First-principles data

Crystal, Space group, System, Functional, Remark, Effective mass of electrons [m_0], observed
zinc-blende CdSe, F-43m, +1.6% biaxial strain in the (110) plane, HSE12s, -, 0.12, "CdSe (F-43m): electron mass = 0.119 m_e (film, doped, 10.5 nm, 4.2 K, cyclotron resonance)"
pyrite-type GeN2, -, -1% uniaxial strain along [111], DFT (PBEsol), doubtful, 0.51, -
magnesium mercury zinc telluride MgHg2ZnTe4, Pmm2, -3% uniaxial strain along [001], DFT (PBEsol), -, 0.04, -
C5H5NO3S, P2_1/c, at 4 GPa, rVV10, -, 1.76, -
K3Ag2AuAs2, C2/m, -, DFT (PBEsol), -, 0.22, -
vacancy-ordered double perovskite Rb2SeBr6, Fm-3m, -2.4% uniaxial strain along [111], HSE06 hybrid DFT, doubtful, 0.41, -
tantalum cobalt silicide TaCoSi, F-43m, -, WC, -, 0.44, -
hafnium titanium oxide HfTi3O8, Immm, -, DFT (PBEsol), doubtful, 0.99, -
FeMgRbCsH6, P3m1, -, optB88-vdW, doubtful, 1.92, -
SbOBr, P4/nmm, +4.5% biaxial strain in the (001) plane, r2SCAN+rVV10, -, 0.34, -
C6H11AuCl2S3, P2_12_12_1, +1% uniaxial strain along [001], BEEF-vdW, -, 2.79, -
potassium sodium manganese hydride KNaMnH6, F-43m, -, WC, -, 2.26, -
BiTlF6, Fm-3m, -2.4% uniaxial strain along [001], r2SCAN meta-GGA, -, 0.43, -
K3TeO4F, P-43m, -, HSE06 hybrid DFT, -, 0.69, -
C6H8O4, P1, +2.4% biaxial strain in the (010) plane, rVV10, doubtful, 2.94, -
TlKMg2Cs2Te4, Cm, +3% shear strain between [100] and [010], N12, -, 0.39, -
Mg2BaSi2O7, C2/c, +1% uniaxial strain along [100], DFT (PBEsol), -, 0.42, -
alpha-WCl6, -, at 3 GPa, HLE17, doubtful, 1.22, -
ScMgNO, Pbcm, at 1.5 GPa, r2SCAN meta-GGA, -, 0.67, -
monoclinic TaBiBa2O6, -, "+3% biaxial strain in the (010) plane, other dimensions held", GLLB-SC, -, 0.61, -
GdAsO4, I4_1/a, on the lattice of GdTaO4, DFT (PBEsol), -, 3.98, -
palladium platinum tin sulfide PdPtSn2S6, Cm, -, rev-vdW-DF2, -, 0.42, -
C4H16B5NO11, P1, +1.5% biaxial strain in the (001) plane, HSE06+D3, -, 0.73, -
Ag3PS4, Pmn21, +6.75% shear strain between [001] and [010], DFT (PBEsol), -, 0.20, -